First-principles data

Calculations on ferberite (WFeO4) with PBEsol yield a volume of 11 Å³/atom. Experimentally, it has a volume of 11.66 Å³/atom (diffraction).
With HSE06+D3, we obtain for ZrRb2F6 (P-3m1) a volume of 17 Å³/atom. As measured, it has a volume of 17.60 Å³/atom (diffraction).
Calculations on NaCl-type SmS (4f states included as valence states) with PBE0 yield a volume of 27 Å³/atom. Experiment gives SmS (Fm-3m) a volume of 23.15 Å³/atom (diffraction).
With rev-vdW-DF2, we obtain for Rh3Sc (Pm-3m) a volume of 15 Å³/atom. When Rh3Sc (Pm-3m) is measured, the volume is 14.83 Å³/atom (diffraction).